Computed values

HSE gives CaGa₃Al [I4mm] (external pressure of 8 GPa) a calculated band gap of 0.00 eV.

HSE predicts that Ni₃Al₂Sn [P3̄m1] has a calculated band gap of 0.00 eV.

r²SCAN gives Ag₃TiAl₄ [P4/mmm] (keeping the Ag₃CoAl₄ lattice) a calculated band gap of 0.00 eV.

HSE gives ordered Si₀.₅Ge₀.₅ [Fmmm] (external pressure of 1 GPa) a calculated band gap of 0.53 eV. In the lab, Si0.5Ge0.5 (alloy, amorphous) shows an optical gap of 1.43 eV (film, hydrogenated a-Si,Ge:H, about 50 at.% Ge, magnetron sputtered, Tauc plot).

HISS+SOC gives Ti₅Pd [P4/mmm] a calculated band gap of 0.00 eV.

r2SCAN0 gives ordered Zn₀.₅Cd₀.₅S₀.₅Se₀.₅ [Cm] (external pressure of 1.5 GPa) a calculated band gap of 3.15 eV. When Zn0.5Cd0.5S0.5Se0.5 (wurtzite, P63mc) is measured, the band gap is 2.45 eV (film, 300 K, optical transmission).

HSE predicts that Hg₅ZnSe₂Te₄ [P3m1] has a calculated band gap of 0.00 eV.

HLE17 predicts that ordered Mg₀.₂₅Cd₀.₂₅Zn₀.₅S [P4̄2m] (keeping the MgCdZn₂Se₄ lattice) has a calculated band gap of 2.53 eV.

DD-RSH-CAM gives Ga6P5As [Pmm2] a calculated band gap of 2.05 eV.

HSE predicts that BaWF₆ [R3̄m] (remark: doubtful: a missing or small moment may come from starting with too little spin, or none) has a calculated band gap of 1.61 eV.

HSE predicts that Rb₃AgTe [P6₃/m] (keeping the Cs₃AgTe lattice) has a calculated band gap of 0.00 eV.

HSE gives GeSn3O8 [Pmmm] (on the lattice of HfSn3O8) a calculated band gap of 1.88 eV.

r²SCAN predicts that CdSc4Zr [P4/mmm] has a calculated band gap of 0.00 eV.

HSE gives MgZn₅CdSe₇ [Cm] a calculated band gap of 2.28 eV.

DD-r2SCANH predicts that double perovskite Sr₂AlNbO₆ has a calculated band gap of 5.27 eV.

Hartree-Fock predicts that CaTiF6 [Fm-3m] has a calculated band gap of 18.07 eV.

PBEsol+SOC predicts that Na3MnH6 [R-3] (-1.2% biaxial strain in the (11-20) plane) has a calculated band gap of 0.00 eV.

GFN1-xTB (tight binding) gives Ag₂TeI₄ [I4/m] ((100) plane strained biaxially by +1.6%, remaining dimensions unchanged) a calculated band gap of 2.58 eV.

HSE gives AgBSe₂ [I4̄2d] a calculated band gap of 2.65 eV.

HSE predicts that AgGaTe₂O₈ [C2/m] (keeping the AgInTe₂O₈ lattice) has a calculated band gap of 2.08 eV.

r²SCAN predicts that CdAs₂O₆ [P3̄1m] has a calculated band gap of 2.98 eV.

HSE gives ordered In₀.₂Al₀.₈P [R3m] (external pressure of 3 GPa) a calculated band gap of 1.67 eV.

evGW0@r2SCAN predicts that wurtzite InAs [P6₃mc] (uniaxial [0001] strain of -0.8%) has a calculated band gap of 0.42 eV. In the lab, InAs (wurtzite, P63mc) shows a band gap of 0.48 eV (nanostructure, 10 K, polarized photocurrent spectroscopy).

SCAN+rVV10 predicts that CsKAg₂ZrS₄ [P2] has a calculated band gap of 2.34 eV.